Computed values

| Formula | Space group | System | Method | Remark | Result | measured |
|---|---|---|---|---|---|---|
| PdNi2 | C2/c | -1.6% biaxial strain in the (010) plane | PBEsol | - | density of states within about 0.2 eV of the Fermi level 1.574 states/eV per atom; spin polarisation near the Fermi level -80.08 %; largest spin moment on one atom 0.770 μB; energy relative to the unstrained cell 7.715 meV/atom; mean in-plane stress, positive in tension -6.272 GPa | - |
| Re3C | Cmcm | at 6 GPa | r²SCAN+rVV10 | - | volume 12.0 Å³ per atom | - |
| BiNb2AsS4 | P-3m1 | - | PET-OMat-S (machine-learned potential) | - | lowest optical phonon at the zone centre (negative if imaginary) 26.40 cm⁻¹ | - |
| Ge2Ga2Te5 | P-3m1 | - | PET-OMat-S (machine-learned potential) | doubtful: it includes the strain energy of another functional's geometry | formation energy -0.13 eV per atom | - |
| W2Nb2STe7 | Cm | - | rev-vdW-DF2 | - | density 8.133 g/cm³; mean distance to the nearest neighbour 2.675 Å; lattice constant a 28.23 Å; lattice constant b 3.556 Å; lattice constant c 6.162 Å; β of the conventional cell 102.5 ° | - |
| Ga6NP5 | C222 | +1.2% biaxial strain in the (001) plane | PET-OMat-S (machine-learned potential) | - | volume 19.3 Å³ per atom | - |
| ZrS2 | - | 2D sheet, on the lattice of ZrSe2 | LDA | - | ionization energy 6.71 eV | - |
| ordered NbSeS0.5Te0.5 | - | 2D sheet, on the lattice of Mo2Se2STe | PBE | doubtful | work function 4.76 eV | - |
| ordered WSe0.5Te1.5 | P3m1 | -2.4% biaxial strain in the (0001) plane | PBE+D3(BJ) | - | energy relative to the unstrained cell 15.77 meV/atom; mean in-plane stress, positive in tension -4.718 GPa | - |
| ordered Ta0.5Nb0.5P | Imm2 | -3% biaxial strain in the (010) plane | PET-MAD-S 1.6 (machine-learned potential) | without LO-TO splitting | highest zone-center phonon 389 cm⁻¹ | - |
| Si7C3Ge4 | Imm2 | at 10 GPa | GFN1-xTB (tight binding) | - | volume 15.9 Å³ per atom | - |
| AuSb2GaTe5 | P-3m1 | - | r2SCAN | - | density of states within about 0.4 eV of the Fermi level 0.446 states/eV per atom | - |
| Sn2SeO3 | R-3m | - | WC | - | hole mass (harmonic mean over directions) 1.882 m_e; shear modulus (Hill average) 41.99 GPa; Young's modulus (Hill average) 106.1 GPa; elastic constant C11 127.9 GPa; elastic constant C12 41.61 GPa | - |
| BaPbV2O6 | P-6m2 | - | LDA | doubtful: the gap is so narrow that the bands may be crossed or inverted | calculated smallest direct gap 0.081 eV | - |
| Na3As-type Na3Sb | - | - | PBEsol | - | volume 28.8 Å³ per atom | volume 29.48 Å³/atom (diffraction) |
| ordered K0.5Li0.5NbSe2 | P-3m1 | +2% uniaxial strain along [11-20] | PBEsol | - | lattice constant a 3.527 Å; lattice constant c 14.74 Å; density 5.657 g/cm³; mean distance to the nearest neighbour 2.680 Å; shortest distance from K to its first shell of neighbours 3.176 Å; longest distance from K to its first shell of neighbours 3.593 Å | - |
| ordered Si0.1Ge0.9 | Imm2 | - | GFN1-xTB (tight binding) | - | lowest optical phonon at the zone centre (negative if imaginary) 55.52 cm⁻¹ | - |
| ZrSiCSn | P3m1 | - | PBE | - | density 5.390 g/cm³; mean distance to the nearest neighbour 2.147 Å; lattice constant a 3.360 Å; lattice constant c 7.877 Å; mean distance from the Zr site to its 4 nearest neighbours 2.880 Å | - |
| MnPd | P-6m2 | - | SevenNet-l3i5 (machine-learned potential) | not the ground state | volume 13.3 Å³ per atom | MnPd (P4/mmm): volume 14.84 Å³/atom (diffraction) |
| MoSe2 | - | sheet, -1.2% uniaxial strain in its plane, at right angles to a shortest lattice vector | PET-OMat-S (machine-learned potential) | - | energy relative to the unstrained cell 1.472 meV/atom; uniaxial stress, positive in tension -1.181 N/m | - |
| NiFe | R-3m | -1% uniaxial strain along [0001] | EAM (force field) | - | energy relative to the unstrained cell 0.947 meV/atom; uniaxial stress, positive in tension -2.719 GPa | - |
| ordered Hf0.5Zr0.5C | R-3m | +1.5% shear strain between [1-100] and [0001] | optB88-vdW | - | density of states within about 0.2 eV of the Fermi level 0.144 states/eV per atom; energy relative to the unstrained cell 1.656 meV/atom; shear stress 2.756 GPa | - |
| TlTaO4 | Cmc21 | - | PBE | - | electron effective mass 0.36 electron masses | - |
| anatase-type ZrO2 | I41/amd | +2% biaxial strain in the (001) plane | BLYP | - | calculated smallest direct gap 3.876 eV | unstrained ZrO2 (monoclinic, P21/c): smallest direct gap 5.3 eV (electron energy loss spectroscopy) |